{"compound": "rhombohedral C7Si", "space_group": "R3m, No. 160", "method": "r2SCANh+SOC", "calculated minimum direct band gap [eV]": 4.363}
{"compound": "tetragonal silicon carbide", "space_group": "P42/mnm, No. 136", "method": "GFN1-xTB (tight binding)", "calculated minimum direct band gap [eV]": 3.450, "experiment": "SiC (3C, F-43m): smallest direct gap 6.0 eV (298 K)"}
{"compound": "cubic Ba2YSbO6", "space_group": "Fm-3m, No. 225", "system": "constrained to the Ba2ScSbO6 lattice", "method": "evGW@r2SCAN", "calculated minimum direct band gap [eV]": 7.077}
{"compound": "LaBiAl2O6", "space_group": "R3", "method": "r2SCAN", "calculated minimum direct band gap [eV]": 4.014}
{"compound": "Al7NP3As3", "space_group": "R3m", "method": "PBEsol", "calculated minimum direct band gap [eV]": 0.253}
{"compound": "cubic strontium hexafluorogermanate", "space_group": "Fm-3m, No. 225", "method": "PBEsol", "calculated minimum direct band gap [eV]": 6.280}
{"compound": "Sc2Se2Te", "space_group": "Immm", "system": "+1.5% biaxial strain in the (100) plane", "method": "HSE12", "calculated minimum direct band gap [eV]": 2.398}
{"compound": "tetragonal KSr2SbO", "space_group": "P4/mmm, No. 123", "method": "ωB97X", "calculated minimum direct band gap [eV]": 5.156}
{"compound": "CdZnSSe", "space_group": "P-4m2", "system": "on the lattice of MgZnSSe", "method": "RS-DDH+SOC", "calculated minimum direct band gap [eV]": 2.287, "experiment": "Cd0.5Zn0.5S0.5Se0.5 (wurtzite, P63mc): band gap 2.43 eV (film, 300 K, optical transmission)"}
{"compound": "triclinic Y2AlInBr8", "space_group": "P-1, No. 2", "system": "constrained to the Y2AlInI8 lattice", "method": "HSE06", "calculated minimum direct band gap [eV]": 3.086}
{"compound": "tetragonal magnesium hydride", "system": "at 4.5 gigapascals", "method": "HSE06", "calculated minimum direct band gap [eV]": 6.088}
{"compound": "cubic ordered Sc0.75Al0.25N", "space_group": "Pm-3m, No. 221", "method": "GW (G0W0@HSE06)", "calculated minimum direct band gap [eV]": 1.785}
{"compound": "HfZr2C3", "space_group": "P3m1", "system": "+1.6% biaxial strain in the (0001) plane", "method": "RS-DDH", "calculated minimum direct band gap [eV]": 0.740}
{"compound": "rhombohedral LaZnPO", "space_group": "R-3m, No. 166", "method": "HSE06", "calculated minimum direct band gap [eV]": 1.989, "experiment": "LaZnPO (P4/nmm): band gap 1.5 eV (approximate)"}
{"compound": "CsRb2Ir3O6", "space_group": "Cm", "method": "optB88-vdW", "calculated minimum direct band gap [eV]": 1.848}
{"compound": "trigonal BaCu2Se2", "space_group": "P-3m1, No. 164", "method": "HSE06", "calculated minimum direct band gap [eV]": 1.669, "experiment": "BaCu2Se2 (Pnma): optical gap 1.8 eV (roughly, at room temperature, by optical transmission and diffuse reflectance, on a polycrystal)"}